First-principles data

According to PBEsol, RuCo4Cu3 (Pmmm) has a density of 9.756 g/cm³, a mean distance to the nearest neighbour of 2.472 Å, a lattice constant a of 3.525 Å, a lattice constant b of 3.631 Å, a lattice constant c of 7.013 Å and a mean distance from the Cu site to its 12 nearest neighbours of 2.507 Å.

According to PET-OMAD-S (machine-learned potential), Ga₄NP₂As (No. 156) (P3m1 configuration, 10% heteroatomic pairs) has an energy relative to the P3m1 order with 20% unlike pairs of -2.768 meV/atom.

At the PBEsol level, Fe₂AlGe (No. 42) (NSP calculation) shows a volume of 11.4 Å³/atom.

At the r2SCAN level, Ga4Al2As3P3 (P3m1) shows a computed band gap of 1.56 eV.

According to CHGNet 0.3.0 (machine-learned potential), Nb3MoN4 (P-6m2) has a volume of 10.7 Å³/atom.

At the SevenNet-l3i5 (machine-learned potential) level, SrNi₂P₂ (No. 139) (+2.4% isotropic strain within the (110) plane) shows an energy relative to the unstrained cell of 4.242 meV/atom and a mean in-plane stress, positive in tension of 1.636 GPa.

At the PBEsol level, TiRhCu₄ (No. 216) shows a volume of 12.4 Å³/atom.

At the r2SCAN level, MnSiN2 (P63/mmc) (remark: not the ground state) shows a density of states within about 0.2 eV of the Fermi level of 0.109 states/eV per atom, a spin polarisation near the Fermi level of 91.12 %, a shear modulus (Hill average) of 152.2 GPa, a Young's modulus (Hill average) of 370.7 GPa, an elastic constant C11 of 328.9 GPa and an elastic constant C12 of 85.36 GPa.

According to r2SCAN, FeSnPb (Ima2) (spins ferromagnetic) has a formation energy of 0.24 eV/atom.

At the r2SCAN level, Mn3NbIn8 (P3m1) (at 10 GPa) shows a density of states within about 0.4 eV of the Fermi level of 0.366 states/eV per atom, a spin polarisation near the Fermi level of -7.03 % and a largest spin moment on one atom of 4.050 μB.

At the HSE06+D3(BJ) level, HfTiSe₄ (No. 2) (remark: doubtful: the cells may differ in a second way, such as a distortion that only some of them made, so their differences needn't come from the stated change) shows a computed band gap of 0.46 eV.

According to PBEsol, MgLa₂ZrO₆ (No. 148) has an extinction coefficient at 193 nm of 1.068.

According to PBEsol, ScTa6Nb2 (P-3m1) (+2% uniaxial strain along [11-20], other dimensions held) has a density of states within about 0.2 eV of the Fermi level of 1.255 states/eV per atom, an energy relative to the unstrained cell of 4.680 meV/atom and a uniaxial stress, positive in tension of 4.447 GPa.

At the r2SCAN level, Co2Pt4AuCu (P4mm) shows a formation energy of -0.11 eV/atom.

At the r2SCAN level, W₃Co₂Al₃ (No. 189) (-1.2% isotropic strain within the (11-20) plane) shows a strain normal to the (11-20) plane of 1.740 %.

At the LDA level, A15 V₃Ga (AFM stacking of FM (111) layers) (remark: doubtful: it includes the strain energy of another functional's geometry) shows an energy relative to the ferromagnetic start of -0.01 meV per V atom.

According to vdW-DF2, CrS (P63/mmc) (remark: not the ground state) has a magnetic moment of 1.73 μB/atom.

According to HSE06, Ti₃NbO₈ (No. 65) has a density of states within about 0.4 eV of the Fermi level of 0.276 states/eV per atom, a spin polarisation near the Fermi level of 45.10 % and a largest spin moment on one atom of 0.427 μB.

According to PBEsol, GaAl₃N₂P₂ (No. 156) (+1.5% isotropic strain within the (11-20) plane) has a computed band gap of 0.00 eV.

According to HSE06, RuFeCoGa (No. 216) has a density of states within about 0.2 eV of the Fermi level of 0.501 states/eV per atom, a spin polarisation near the Fermi level of -57.13 % and a largest spin moment on one atom of 3.348 μB.

According to r2SCAN, InSb-I (+1.6% (110) biaxial strain, out-of-plane dimension fixed) has a computed band gap of 0.00 eV. Experiment gives unstrained InSb (F-43m) a band gap of 0.16 eV.

According to PBEsol, Mg4Sn3S7 (Imm2) (at 1.5 GPa) has a volume of 20.0 Å³/atom.

According to HSE06, YCuSn₂S₄ (No. 10) has a computed band gap of 1.11 eV.

According to r2SCAN, Ca₂RuCoSn₄ (No. 38) (+0.5% isotropic strain within the (001) plane) has a lattice constant a of 7.460 Å, a lattice constant b of 4.290 Å, a lattice constant c of 10.91 Å, a density of 6.797 g/cm³, a mean distance to the nearest neighbour of 2.758 Å and a shortest distance from Ru to its first shell of neighbours of 2.731 Å.